First-principles data

[r2SCAN] rhombohedral magnesium scandium aluminum oxide MgScAlO4 (R3m, rhombohedral): lattice thermal conductivity in its best direction at 300 K by the Boltzmann equation in r2SCAN = 26.22 W/(m K)
[HSE06] orthorhombic Ag3 P1 Se4 (Pmn21, orthorhombic): complexity factor of the electrons in HSE06 = 0.9, electron mass in HSE06, in the lightest direction = 0.19 mₑ, electron mass in HSE06, in the heaviest direction = 0.23 mₑ, least vertical distance from the electrons' band to the next, near its edge, in HSE06 = 0.75 eV, assured complexity factor of the electrons in HSE06 = 0.9, assured density-of-states mass of the electrons in HSE06 = 0.20 mₑ
[optB86b-vdW] hexagonal Tb (elemental terbium) (P63/mmc, hexagonal) (remark: 4f moments left out): net magnetic moment = 0.00 μB/atom; vs experiment: Tb (phase not stated): saturation moment per atom = 9.34 μB (ground state)
[HSE06] Mg2Zr5O12 (P-1): computed least direct gap = 5.72 eV
[r2SCAN] α″-Fe8N: density = 7.58 g/cm³, energy above competing phases = -27 meV/atom, cohesive energy = 4.74 eV/atom, states at Fermi level = 0.36 per eV per atom; vs experiment: density = 7.5 g/cm³ (x-ray density)
[HSE06] GeO (P212121): computed least direct gap = 1.68 eV, density = 4.67 g/cm³, energy above competing phases = 177 meV/atom
[r2SCAN] orthorhombic hafnium technetium boride HfTcB2 (Pnma, orthorhombic), (101)-oriented surface: work function = 3.44 eV
[r2SCAN+rVV10] cubic cesium thallium magnesium bromide Cs2TlMgBr6 (Fm-3m, cubic): shear modulus = 14 GPa, Young's modulus = 35 GPa
[r2SCAN+rVV10] tetragonal Cr1 O5 P1 (P4/n, tetragonal): largest atomic moment = 0.79 μB, magnetisation = 0.15 T, lead of parallel spins over the best other order = 1 meV per magnetic atom
[r2SCAN+rVV10] monoclinic B1 Ba1 S3 (P21/c, monoclinic): bulk modulus = 24 GPa
[r2SCAN+rVV10] monoclinic As1 Os1 P1 (P2/m, monoclinic): lattice thermal conductivity along a at 300 K by the Boltzmann equation in r2SCAN = 29.94 W/(m K), lattice thermal conductivity along b at 300 K by the Boltzmann equation in r2SCAN = 30.96 W/(m K), lattice thermal conductivity along c at 300 K by the Boltzmann equation in r2SCAN = 31.20 W/(m K), free path beyond which half of the heat is carried at 300 K by the Boltzmann equation in r2SCAN = 120.9 nm, mean lattice thermal conductivity with one isotope of each element at 300 K by the Boltzmann equation in r2SCAN = 31.02 W/(m K), share of the heat-carrying phonons' scattering that is by four-phonon collisions at 300 K by the Boltzmann equation in r2SCAN = 2.0 %
[r2SCAN] rocksalt hafnium(IV) carbide: shear modulus = 195 GPa, Young's modulus = 463 GPa; vs experiment: shear modulus = 193 GPa (300 K), Young's modulus = 420 GPa (rocksalt, 298 K)
[HSE06] tetragonal magnesium zinc selenide MgZn4Se5 (I-4, tetragonal): computed band gap = 2.71 eV
[HSE06] CaWO4 (I41/a): computed least direct gap = 5.83 eV, density = 6.05 g/cm³, energy above competing phases = -115 meV/atom; vs experiment: density = 6.062 g/cm³ (scheelite)
[r2SCAN] tetragonal B1 Cu2 Ga1 Se4 (I-4, tetragonal): formation energy = -0.37 eV/atom
[r2SCAN] monoclinic MnWO4 (manganese tungsten oxide) (P2/c, monoclinic): density = 7.35 g/cm³, energy above competing phases = -89 meV/atom, cohesive energy = 6.05 eV/atom; vs experiment: density = 7.12 g/cm³ (huebnerite, natural mineral)
[r2SCAN] Ti3AlC (Pm-3m): shear modulus = 109 GPa, Young's modulus = 267 GPa; vs experiment: shear modulus = 83.4 GPa (powder), Young's modulus = 208.9 GPa (powder)
[the Bethe-Salpeter equation for an X-ray absorption spectrum (on r2SCAN's bands)] triclinic Cd1 Ge2 O5 (P-1, triclinic) (remark: at one of O's 5 sites): cross-section at the first peak of the O K edge by the Bethe-Salpeter equation = 2.39 Mb
[PBEsol] rhombohedral intermetallic HoAu3Al7 (R-3c, rhombohedral), (11-23)-oriented surface: surface energy = 1.39 J/m2
[r2SCAN+D4] Ti3Se2S4 (C2/m): shear modulus = 26 GPa, Young's modulus = 62 GPa
[HSE06] orthorhombic NiSO4 (nickel sulphate) (Cmcm, orthorhombic): free path beyond which half of the heat is carried at 300 K by the Boltzmann equation in HSE06 = 19.8 nm, share of the heat-carrying phonons' scattering that is by four-phonon collisions at 300 K by the Boltzmann equation in HSE06 = 9.0 %
[rev-vdW-DF2] trigonal Bi1 Sb2 Te3 (P-3m1, trigonal): density = 6.95 g/cm³, energy above competing phases = 2 meV/atom, states at Fermi level = 0.02 per eV per atom
[Boltzmann equation in the hybrid HSE06, with As's mass set to 28.1] monoclinic RhAs2 (rhodium diarsenide) (P21/c, monoclinic), temperature: 300, grain: 20, mass of: As, mass: 28.1: mean lattice thermal conductivity at 300 K by the Boltzmann equation in HSE06, with one element's mass changed = 43.96 W/(m K), lattice thermal conductivity in its best direction at 300 K by the Boltzmann equation in HSE06, with one element's mass changed = 49.13 W/(m K), lattice thermal conductivity in its worst direction at 300 K by the Boltzmann equation in HSE06, with one element's mass changed = 37.51 W/(m K), ratio of the best direction's lattice thermal conductivity to the worst's at 300 K by the Boltzmann equation in HSE06, with one element's mass changed = 1.31, mean lattice thermal conductivity with one isotope of each element at 300 K by the Boltzmann equation in HSE06, with one element's mass changed = 43.96 W/(m K), mean width of the phonons, as a share of their frequency, at 300 K by the Boltzmann equation in HSE06, with one element's mass changed = 0.32 %
[r2SCAN] monoclinic tantalum niobium carbide Ta4Nb2C5 (C2/m, monoclinic), (131)-oriented surface: surface energy = 1.92 J/m2
[r2SCAN] orthorhombic vanadium beryllium carbide V4BeC2 (Cmcm, orthorhombic): ratio of the second-greatest to the greatest of the three principal plasma energies = 0.70, share of sunlight that a flat surface absorbs = 44 %, transmittance of daylight through a film 10 nm thick = 21 %, plasmonic quality −ε1/ε2 at 633 nm = 0.00, reflectance at 633 nm = 54 %, contrast of the reflectance between polarisations at 633 nm = 3 points
[r2SCAN] trigonal IrTe2 (iridium ditelluride) (P-3m1, trigonal): root-mean-square Fermi velocity = 6.48 10⁵ m/s, plasma frequency along a = 5.49 eV, plasma frequency along b = 5.49 eV, plasma frequency along c = 4.04 eV, mean plasma frequency within the layers in r2SCAN = 5.49 eV
[r2SCAN] trigonal Al2 C1 N1 Ti4 (P-3m1, trigonal): volume = 13.4 Å³/atom
[r2SCAN, with independent particles] orthorhombic intermetallic Fe5Co (Cmmm, orthorhombic): film's extinction coefficient k at 193 nm = 1.64, film's refractive index n at 193 nm = 0.82, thickness for an optical density of 3 at 193 nm = 70 nm
[an independent-particle absorption spectrum (r2SCAN, shifted to HSE06's gap)] LiNbO2 (P63/mmc), gap: HSE06, wavelength: 800, thickness: 500: computed height of the onset of absorption above the band gap = 0.00 eV, refractive index at 800 nm = 2.91, birefringence at 800 nm = 1.110
[r2SCAN] monoclinic gadolinium copper sulfide GdCuS2 (P21/c, monoclinic): computed band gap = 1.50 eV
[PBEsol, with HSE06's band energies] MgZnS2 (P-4m2): weighted electron mobility, the mobility times the density-of-states mass to the power 3/2 = 34 cm²/(V s), electron mobility along c, where the crystal is tetragonal, trigonal or hexagonal = 300 cm²/(V s)
[r2SCAN with the gap of HSE06, with independent particles] triclinic Ag2 Cd1 Ga2 Hg3 S8 (P1, triclinic): highest principal long-wave refractive index = 2.55, energy of the single oscillator that stands for its dispersion = 4.5 eV